Calculated properties

Task: estimate the vdW-DF-cx result for wurtzite zinc(II) oxide.
Answer: bulk modulus B 141 GPa
In experiments on it, the bulk modulus is 144.7 GPa (optical interferometry).

Task: estimate the MS2 result for orthorhombic cesium thiocyanate (Pnma).
Answer: bulk modulus B 12 GPa
In the lab, it shows a bulk modulus of 13.2 GPa (adiabatic).

Q: What does r2SCAN+D4 give for rock-salt lithium bromide?
A: The bulk modulus B is 29 GPa.
In the lab, LiBr (Fm-3m) shows a bulk modulus of 23.8 GPa (rocksalt, 293 K).

Task: estimate the revPBE result for Mn7SiO12 (I41/acd).
Answer: bulk modulus B 155 GPa

Q: What does revPBE give for galenobismutite (Bi2PbS4) (remark: it relaxed far from the starting structure)?
A: The bulk modulus B is 22 GPa.
Measurements on it find a bulk modulus of 51 GPa (galenobismutite, single crystal, third-order Birch-Murnaghan fit to 20.9 GPa, X-ray diffraction under pressure).

Q: What does r2SCAN give for cubic Bi12O20Ti (I23)?
A: The bulk modulus B is 61 GPa.

Q: What does B3LYP give for hexagonal WC (P-6m2)?
A: The bulk modulus B is 391 GPa.
Measurements on it find a bulk modulus of 443 GPa (α-WC).

Q: What does PBE+D3, Reuss's bound, as under hydrostatic pressure give for orthorhombic BrCuSe3 (Pmna)?
A: The bulk modulus B is 18 GPa.

Q: What does r2SCAN+rVV10, Reuss's bound, as under hydrostatic pressure give for trippkeite copper(II) metaarsenite?
A: The bulk modulus B is 40 GPa.

Q: What does PBE0, Reuss's bound, as under hydrostatic pressure give for AlB2-type CrB2 (P6/mmm)?
A: The bulk modulus B is 236 GPa.
In the lab, CrB2 (P6/mmm) shows a bulk modulus of 230 GPa (powder, high-pressure X-ray diffraction).

Task: estimate the PBE+D3 result for B2 ruthenium aluminide.
Answer: bulk modulus B 221 GPa
Measurements on it find a bulk modulus of 208 GPa (polycrystal, experimental column of Table 8).

Task: estimate the PBEsol, Reuss's bound, as under hydrostatic pressure result for Rb2CuCl4 (Cmce).
Answer: bulk modulus B 15 GPa

Q: What does r2SCAN, Reuss's bound at 300 K give for cubic barium fluoride?
A: The bulk modulus B is 57 GPa.
Experimentally, it has a bulk modulus of 58.4 GPa (single crystal, 298 K, from single-crystal elastic constants).

Task: estimate the optB88-vdW result for reedmergnerite (BNaO8Si3).
Answer: bulk modulus B 76 GPa
In the lab, it shows a bulk modulus of 68.7 GPa (triclinic feldspar, B ordered in T1o, high-pressure powder X-ray diffraction).

Q: What does BLYP give for monoclinic europium(III) phosphate?
A: The bulk modulus B is 86 GPa.
Experimentally, it has a bulk modulus of 127 GPa (polycrystal).

Q: What does HSEsol give for GdB6 (Pm-3m)?
A: The bulk modulus B is 186 GPa.
In experiments on it, the bulk modulus is 190 GPa (single crystal, 298 K, X-ray compression).

Q: What does PBE+U, Reuss's bound, as under hydrostatic pressure give for dwornikite (NiSO4·H2O)?
A: The bulk modulus B is 54 GPa.
Experimentally, NiSO4·H2O (C2/c) has a bulk modulus of 60 GPa (monoclinic kieserite type (alpha), high-pressure crystallography).

Q: What does RPBE, Reuss's bound, as under hydrostatic pressure give for CrO2Pd delafossite?
A: The bulk modulus B is 145 GPa.

Q: What does PET-MAD, Reuss's bound at 300 K, on a structure that the potential relaxed and DFT didn't give for half-Heusler TiNiSn (F-43m)?
A: The bulk modulus B is 116 GPa.
Experimentally, it has a bulk modulus of 124.9 GPa.

Task: estimate the PBE+D3 result for tetragonal erbium orthovanadate (I41/amd).
Answer: bulk modulus B 141 GPa
Measurements on ErVO4 (I41/amd) find a bulk modulus of 134 GPa (single crystal, single-crystal XRD in helium).

Task: estimate the B3LYP result for spinel-type potassium tetracyanocadmate.
Answer: bulk modulus B 15 GPa

Q: What does RPBE give for hafnium tin carbide MAX phase (P63/mmc)?
A: The bulk modulus B is 130 GPa.
As measured, Hf2SnC (P63/mmc) has a bulk modulus of 169 GPa (MAX phase).

Q: What does BEEF-vdW give for BaMnF4 (Cmc21)?
A: The bulk modulus B is 50 GPa.

Q: What does LDA give for tetragonal bismuth copper oxyselenide (P4/nmm)?
A: The bulk modulus B is 96 GPa.
In experiments on it, the bulk modulus is 83 GPa (powder, synchrotron XRD in diamond anvil cell).